First-principles data

We ran PW91 on Ca2AgInO4 (space group P4/mmm) and found that its mean atomic volume is 17.3 Å³ per atom. When Au₃Cu₃Sn₂ (space group P6̄m2, no. 187) is calculated with DFT (PBEsol), the mean atomic volume is 16.6 Å³ per atom. We ran EAM (force field) on Cu₂TaZr (space group P4mm, no. 99) and found that its elastic tensor component C44 is 75.57 GPa. When MoO₅Zr (space group I4mm, no. 107) is calculated with DFT (PBEsol) (remark: doubtful), the orientationally averaged effective hole mass (harmonic average) is 1.517 m0. We ran HSE06@PBE on GeO₄Si (space group C2, no. 5) (external pressure of 3 GPa) and found that its computed minimum direct band gap is 6.211 eV. We ran r2SCAN meta-GGA on zinc blende BN (uniaxial strain ∥ [110]: +2.4%) and found that its energy relative to the unstrained structure is 9.290 meV per atom and its tension-positive uniaxial stress is 20.59 GPa. We ran WC on HfS₄Zr (space group P2/m, no. 10) (ε_biax = +2% in the (100) plane, all other strains zero) and found that its computed minimum direct band gap is 0.913 eV. We ran DFT (PBEsol) on N₂NbTi (space group P4/mmm, no. 123) (keeping the HfTiN₂ lattice) and found that its elastic tensor component C13 is 105.3 GPa, its elastic tensor component C33 is 551.4 GPa, its elastic tensor component C44 is 119.9 GPa, its VRH Poisson's ratio is 0.252, its polycrystalline longitudinal sound velocity is 8.229 km/s and its speed of sound (shear waves, polycrystal) is 4.738 km/s. We ran DFT (PBE) on CdMnTe2 (space group P3m1) (remark: not the ground state) and found that its minimum optical phonon frequency ω_min at the Γ point (imaginary modes negative) is 30.62 cm^-1. We ran PET-MAD-S 1.6 (machine-learned potential) on AlGa₃Sb₆Sc₂ (space group Cm, no. 8) (external pressure of 1.5 GPa) and found that its mean atomic volume is 24.6 Å³ per atom. When Al₂Ba₃Si₂ (space group Immm, no. 71) (biaxially strained by +1% in the (010) plane) is calculated with PET-OMAD-S (machine-learned potential), the mean atomic volume is 30.6 Å³ per atom. Experimentally, unstrained Al2Ba3Si2 (Immm) has a volume of 29.86 Å³/atom (diffraction). When TiRuNi2Si8 (space group Cmmm) (at 12 GPa) is calculated with DFT (PBE), the N(E) within ~0.4 eV of E_F is 0.288 states/eV per atom.